* Fe4GaB4 (Immm): DFT (r2SCAN) maximum local magnetic moment 2.04 Bohr magnetons, magnetisation μ_0M 1.04 T, unsigned degree of spin polarisation at E_F 46 %, FM stabilisation energy against the most favourable competing order 24 meV per magnetic atom
* tetragonal copper(II) chromite (I4_1/amd, tetragonal): hybrid DFT (HSE06) maximum local magnetic moment 2.43 Bohr magnetons, magnetisation μ_0M 0.00 T, FM stabilisation energy against the most favourable competing order -11 meV per magnetic atom [experiment: ordered moment 2.61 μB (for Cr, the total of its ferrimagnetic and antiferromagnetic components, at 2 K, by neutron diffraction, on a powder), saturation moment per atom 0.071 μB (tetragonally distorted normal spinel, approximate value)]
* LaCoN (P42/mmc): DFT (r2SCAN) maximum local magnetic moment 1.41 Bohr magnetons, magnetisation μ_0M 0.00 T, unsigned degree of spin polarisation at E_F 0.0 %, FM stabilisation energy against the most favourable competing order -8 meV per magnetic atom
* Zr2TiTe2 (I4/mmm): r2SCAN+D4 maximum local magnetic moment 1.31 Bohr magnetons, magnetisation μ_0M 0.00 T, unsigned degree of spin polarisation at E_F 0.0 %, FM stabilisation energy against the most favourable competing order -154 meV per magnetic atom
* CsRh2S2 (I4/mmm, tetragonal): DFT (r2SCAN) (remark: the magnetic order is undecided) maximum local magnetic moment 0.53 Bohr magnetons, magnetisation μ_0M 0.15 T, unsigned degree of spin polarisation at E_F 38 %, FM stabilisation energy against the most favourable competing order 2 meV per magnetic atom
* UAl3C3 (P6_3/mmc, hexagonal): DFT (r2SCAN) (remark: the magnetic order is undecided) maximum local magnetic moment 1.93 Bohr magnetons, magnetisation μ_0M 0.34 T, unsigned degree of spin polarisation at E_F 5 %, FM stabilisation energy against the most favourable competing order 0.0 meV per magnetic atom
* BiCr3S6 (C2/m): r2SCAN+rVV10 maximum local magnetic moment 2.78 Bohr magnetons, magnetisation μ_0M 0.51 T, FM stabilisation energy against the most favourable competing order 8 meV per magnetic atom
* CoIrBeB2 (P4/nmm, tetragonal): DFT (r2SCAN) (remark: the magnetic order is undecided) maximum local magnetic moment 0.46 Bohr magnetons, magnetisation μ_0M 0.08 T, unsigned degree of spin polarisation at E_F 46 %, FM stabilisation energy against the most favourable competing order 0.0 meV per magnetic atom
* Cr3GeC (Cmcm): DFT-PBEsol maximum local magnetic moment 0.84 Bohr magnetons, magnetisation μ_0M 0.00 T, unsigned degree of spin polarisation at E_F 0.0 %, FM stabilisation energy against the most favourable competing order -13 meV per magnetic atom
* scandium monohydride (F-43m, cubic): r2SCAN+rVV10 maximum local magnetic moment 0.04 Bohr magnetons, magnetisation μ_0M 0.06 T, unsigned degree of spin polarisation at E_F 74 %, FM stabilisation energy against the most favourable competing order 6 meV per magnetic atom
* Cu2InCrS4 (Pm, monoclinic): DFT (r2SCAN) maximum local magnetic moment 2.86 Bohr magnetons, magnetisation μ_0M 0.00 T, FM stabilisation energy against the most favourable competing order -12 meV per magnetic atom
* BaNiS2 (P4/nmm, tetragonal): DFT (r2SCAN) maximum local magnetic moment 1.09 Bohr magnetons, magnetisation μ_0M 0.00 T, unsigned degree of spin polarisation at E_F 0.0 %, FM stabilisation energy against the most favourable competing order -48 meV per magnetic atom
* Al4CrO5(OH)5 (P2_1/m, monoclinic): r2SCAN+rVV10 maximum local magnetic moment 2.39 Bohr magnetons, magnetisation μ_0M 0.00 T, FM stabilisation energy against the most favourable competing order -2 meV per magnetic atom
* NiAs-type titanium monoselenide: DFT (r2SCAN) maximum local magnetic moment 1.02 Bohr magnetons, magnetisation μ_0M 0.00 T, unsigned degree of spin polarisation at E_F 0.0 %, FM stabilisation energy against the most favourable competing order -72 meV per magnetic atom
* KNi2S3 (Cmcm, orthorhombic): DFT (r2SCAN) maximum local magnetic moment 0.71 Bohr magnetons, magnetisation μ_0M 0.00 T, unsigned degree of spin polarisation at E_F 0.0 %, FM stabilisation energy against the most favourable competing order -21 meV per magnetic atom
* La7CoI12 (P-1, triclinic): DFT (r2SCAN) (remark: the magnetic order is undecided) maximum local magnetic moment 0.87 Bohr magnetons, magnetisation μ_0M 0.01 T, FM stabilisation energy against the most favourable competing order -1 meV per magnetic atom